{"compound": "Cr6CdGe", "space_group": "Pm-3", "method": "PBEsol", "calculated Eg [eV]": 0.00}
{"compound": "Nb4V2C3N3", "space_group": "P3m1, trigonal", "system": "+3% (11-20) biaxial strain, out-of-plane dimension fixed", "method": "PBEsol", "mean nearest-neighbour distance [Å]": 2.143, "d_min(C–first shell) [Å]": 2.033, "longest C–neighbour distance in the first coordination sphere [Å]": 2.298}
{"compound": "Ti3Ir3GeSi2", "space_group": "P-62m, hexagonal", "method": "AM05", "heat of formation [eV/atom]": -0.91}
{"compound": "MnGaAlS4", "system": "sheet, +3% uniaxial strain in its plane, at right angles to a shortest lattice vector", "method": "PBE", "total magnetic moment per atom [μ_B/atom]": 0.64}
{"compound": "TiSTe", "system": "free-standing 2D crystal, at the lattice parameters of HfSTe", "method": "PBE", "work function φ [eV]": 5.32}
{"compound": "ordered Ga0.25Al0.75P0.5Sb0.5", "space_group": "P-4m2, tetragonal", "method": "PBE", "lattice parameter a [Å]": 4.152, "unit-cell parameter c [Å]": 11.64, "crystallographic density Dx [g/cm3]": 3.773, "mean nearest-neighbour distance [Å]": 2.512, "d_min(Al–first shell) [Å]": 2.439, "longest Al–neighbour distance in the first coordination sphere [Å]": 2.643}
{"compound": "WTi2ReS8", "space_group": "P-6m2, hexagonal", "system": "+1.6% (0001) biaxial strain, out-of-plane dimension fixed", "method": "PBE+D3(BJ)", "remark": "doubtful: the cells may be in different spin or electronic states, so their differences needn't come from the stated change", "total magnetic moment per atom [μ_B/atom]": 0.01}
{"compound": "LiCrMn3O8", "space_group": "P-1, triclinic", "method": "PBE", "total magnetic moment per atom [μ_B/atom]": 0.00}
{"compound": "NbN", "space_group": "Fm-3m", "method": "LDA", "mean density of states in a window of roughly ±0.2 eV centred on EF [states/eV per atom]": 0.471}
{"compound": "SrInCoO4", "space_group": "P-6", "method": "r2SCAN", "total magnetic moment per atom [μ_B/atom]": 0.19}
{"compound": "ordered MnZr0.5Ti0.5O3", "space_group": "R3, rhombohedral", "system": "under biaxial strain of +2.4% in the (0001) plane", "method": "HSE06", "remark": "not the ground state", "maximum local spin moment [μB]": 4.566}
{"compound": "HfWN2", "space_group": "P-6m2, hexagonal", "method": "LDA", "incompressibility [GPa]": 347}
{"compound": "InAlAs2", "space_group": "P3m1", "system": "+2.4% uniaxial strain along [0001]", "method": "PET-OMAD-S (machine-learned potential)", "strain energy per atom [meV/atom]": 4.613, "σ (uniaxial, tension positive) [GPa]": 2.439}
{"compound": "CaNiSi2O6", "space_group": "C2/c", "system": "-2% uniaxial strain along [001]", "method": "PBE", "longest Si–neighbour distance in the first coordination sphere [Å]": 1.693, "mean ε_trans [%]": 0.481}
{"compound": "naquite (FeSi)", "system": "under an applied pressure of 12 GPa", "method": "PBE", "mean atomic volume [A^3/atom]": 10.5}
{"compound": "C15 ScIr2", "space_group": "Fd-3m", "method": "PET-OMat-S (machine-learned potential)", "mean atomic volume [A^3/atom]": 16.9, "lab value": "volume 16.53 Å³/atom (diffraction)"}